Calculated properties

Sb2S3, sheet, +1% biaxial strain in its plane / DFT (PBEsol) (remark: without LO-TO splitting) / highest-frequency Γ mode without LO–TO splitting 283 cm⁻¹
Na2TiMoO6 [R3], -1.5% biaxial strain in the (0001) plane / DFT (PBEsol) / atomic volume 11 Å3/atom
Ge / HSE06 hybrid DFT / theoretical Eg 0.4 eV
CoNi2Si6 [I4/mmm], at 4.5 GPa / DFT (PBEsol) / volume change -2.403 %
FeB-type TiSi / PET-OMat-S (machine-learned potential) (remark: without LO-TO splitting) / highest-frequency Γ mode without LO–TO splitting 441 cm⁻¹
L11 NiCu [R-3m] / WC (remark: doubtful) / electronic density of states near the Fermi level (within about 0.2 eV) 0.815 states/eV per atom
PbSnSSe [R3m] / PET-OMAD-S (machine-learned potential) / Hill shear modulus 24.59 GPa / VRH-averaged elastic modulus E 63.83 GPa / elastic tensor component C11 85.32 GPa / elastic tensor component C12 29.90 GPa / elastic tensor component C13 44.01 GPa / elastic tensor component C33 67.30 GPa
Pb2HfTiO6 [I4mm] / DFT (PBE) (remark: doubtful) / me* 0.86 m_0
LiBiO2 [P4mm] / r²SCAN+D4 / me* 0.92 m_0
LuInTe2 [I4/mcm] / DFT (PBEsol) / atomic volume 31 Å3/atom
B2 IrAl [Pm-3m], -3% uniaxial strain along [111] / DFT-LDA / E(ε) − E(0) 15.05 meV per atom / σ_uniaxial (tensile > 0) -12.63 GPa
HfGeSi2O8 [C2/m] / PET-MAD-S 1.6 (machine-learned potential) / bulk modulus B 264 GPa
Ba2ZrPbO6 [P4/mmm] / SevenNet-l3i5 (machine-learned potential) / atomic volume 16 Å3/atom
Na4B2O5 [C2/c] / HSE06@PBE / theoretical Eg 5.4 eV
YAlN2 [P-6m2] / DFT (PBE) / theoretical Eg 0.5 eV
beta′-AgZn [Pm-3m], -1.5% (001) biaxial strain / DFT (PBE) / atomic volume 16 Å3/atom; vs expt.: unstrained AgZn (Pm-3m): volume 15.72 Å³/atom (diffraction)
HgZn3Te4 [P3m1] / DFT (PBE) (remark: doubtful: the gap is so narrow that the bands may be inverted) / me* 0.04 m_0
MoSTe [R3m] / PBE+D3(BJ) / unit-cell edge length a 3.264 Å / unit-cell edge length c 19.29 Å / D_calc 7.154 g/cm^3 / average nearest-neighbor distance 2.520 Å
AlBP2 [R3m] / SCAN / atomic volume 16 Å3/atom
monoclinic CuF2 [P21/c], -1.5% uniaxial strain along [001] / DFT (PBE) (remark: not the ground state; doubtful) / magnetic moment per atom 0.3 μ_B/atom
TaTiSi2 [R-3m], -1% (0001) biaxial strain / r2SCAN meta-GGA / theoretical Eg 0.0 eV
CoO [Cmc21] / r2SCAN meta-GGA / magnetic moment per atom 0.0 μ_B/atom
Cu2SnGeO6 [R3] / MACE-MPA-0 (machine-learned potential) / formation energy -1.2 eV/atom
Mn2SeTe [C222], under uniaxial strain of -2% in the [001] direction / DFT (PBEsol) / maximum local spin moment 3.854 μB / E(ε) − E(0) 0.606 meV per atom / σ_uniaxial (tensile > 0) -0.368 GPa